Calculated properties

- hafnium titanate (HfTiO4) in #47: DFT (LDA) calculated smallest direct gap 1.818 eV
- Ge1 O8 Si3 in #12: SevenNet-0 (machine-learned potential) (remark: without LO-TO splitting) highest zone-center phonon 912 cm-1
- Al1 In3 P4 in #115, on the lattice of Ga3AlP4: DFT-PBEsol (remark: without LO-TO splitting) highest zone-center phonon 530 cm-1
- Li1 Na1 S2 in #156: DFT (r2SCAN) formation energy -1.02 eV/atom
- InGa2Sb3 in P3m1: PET-MAD-S 1.6+D3(BJ) (machine-learned potential) bulk modulus 48 GPa
- Sr3ZrHf2O9 in P4/mmm, +3% biaxial strain in the (001) plane, other dimensions held: DFT-PBEsol calculated band gap 3.26 eV
- Hf4 Ni1 Si1 in #124: DFT-PBE formation energy -0.51 eV/atom
- cobalt disilicide (CoSi2) in #139: DFT-PBE volume 12.1 Å³/atom [expt.: CoSi2 (Fm-3m): volume = 12.87 Å³/atom (diffraction)]